| compound | symmetry | case | method | remark | result | expt. |
|---|---|---|---|---|---|---|
| D03 Fe3Ga | Fm-3m | - | PBEsol | - | mean density of states in a window of roughly ±0.2 eV centred on E<sub>F</sub> 0.811 states/eV per atom; average v<sub>F</sub> 2.583 10⁵ m/s; spin polarisation in the vicinity of the Fermi level -41.54 %; largest on-site spin moment 2.365 μ_B | ordered moment = 2.5 μB (for Fe) |
| Pt<sub>2</sub>Zn<sub>3</sub> | #194 | - | PBE | doubtful: it includes the strain energy of another functional's geometry | enthalpy of formation -0.3 eV/atom | - |
| Ta<sub>2</sub>VRu<sub>3</sub>Si<sub>3</sub> | #38 | - | SevenNet-0 (machine-learned potential) | - | bulk modulus K 216 GPa | - |
| Ba<sub>3</sub>SiSe | #221 | - | SevenNet-0 (machine-learned potential) | without LO-TO splitting | top zone-centre optical mode 185 cm-1 | - |
| IrCu2 | I4/mmm | - | PBE | - | calculated band-gap energy 0.0 eV | - |
| CdSnS<sub>2</sub> | #160 | +1.5% [1-100] uniaxial strain, lateral dimensions fixed | PBE+D3(BJ) | doubtful | average ε<sub>∞</sub> 8.974; direction-averaged n(0) 2.996 | - |
| CdCu<sub>2</sub> | #139 | - | PBEsol | - | enthalpy of formation 0.1 eV/atom | CdCu2 (MgZn2 type (C14), P63/mmc): formation enthalpy = -6.4 kJ/mol, or -0.022 eV/atom (298 K) |
| Zn2AsBr | P2 | -0.8% biaxial strain in the (001) plane | PBE+D3(BJ) | - | average electron effective mass 0.41 mₑ | - |
| Hg2SSe | P-4m2 | +0.5% biaxial strain in the (001) plane | MACE-MPA-0 (machine-learned potential) | - | lowest optical-branch frequency at the BZ center (negative for an imaginary mode) 17.81 cm-1 | - |
| HfIr<sub>3</sub>Rh<sub>3</sub>As<sub>4</sub> | #38 | - | rev-vdW-DF2 | - | enthalpy of formation -0.2 eV/atom | - |
| Bi<sub>2</sub>Se<sub>3</sub> (bismuth selenide) | #62 | ε<sub>biax</sub> = -3% in the (010) plane | PBE+D3(BJ) | - | largest Bi–ligand distance in the first coordination shell 3.340 Å; strain along the (010) plane normal 2.488 % | - |
| SrCa2F6 | I4/mmm | - | HSE06@PBE | - | calculated min. direct gap 9.406 eV | - |
| GeSSe | - | isolated sheet | BLYP | doubtful: so small a gap may close between the k-points | calculated band-gap energy 0.0 eV | - |
| PdSe (palladium(II) selenide) | #194 | uniaxial strain ε = +1% along [0001] | PET-OMAD-S (machine-learned potential) | - | volume per atom 18 Å^3/atom | unstrained PdSe (P42/mbc): volume = 19.50 Å³/atom (153 K, diffraction) |
| ordered Sn<sub>0.5</sub>Ge<sub>0.5</sub>N | #122 | - | PBE | - | mean density of states in a window of roughly ±0.2 eV centred on E<sub>F</sub> 0.022 states/eV per atom | - |
| ordered Ge<sub>0.3</sub>Si<sub>0.7</sub> | #160 | ε<sub>biax</sub> = -1.6% in the (010) plane | GFN1-xTB (tight binding) | - | strain energy 6.014 meV per atom; direction-averaged in-plane stress σ<sub>ip</sub> (positive for tension) -2.649 GPa | - |
| Ni3GaBi | P-6m2 | - | PBE | - | enthalpy of formation 0.1 eV/atom | - |
| Si<sub>2</sub>Al<sub>3</sub> | #71 | - | SevenNet-0 (machine-learned potential) | doubtful: it relaxed to a cell whose proportions differ from the given one's by over 8% | enthalpy of formation 0.1 eV/atom | - |
| Hg8S7Se | P3m1 | - | PBE+D3 | doubtful: it includes the strain energy of another functional's geometry | enthalpy of formation -0.2 eV/atom | - |
| ZnSc<sub>2</sub>O<sub>4</sub> spinel | - | - | LDA | doubtful: it includes the strain energy of another functional's geometry | enthalpy of formation -3.3 eV/atom | - |
| rock-salt SnS | Fm-3m | - | r²SCAN | - | bulk modulus K 61 GPa | SnS (Pnma): bulk modulus = 36.6 GPa (synchrotron powder XRD under pressure) |
| GeBi<sub>2</sub>SeTe<sub>3</sub> | #44 | - | r²SCAN | - | volume per atom 33 Å^3/atom | - |
| NbSeTe | - | isolated sheet, in-plane strain: +1%, biaxial | PBEsol | - | work function Φ 5.2 eV | - |
| CdI<sub>2</sub> (cadmium iodide) | - | isolated sheet, in-plane strain: +0.75%, biaxial | HSE06 | - | E<sub>vac</sub> − E<sub>CBM</sub> 3.5 eV | - |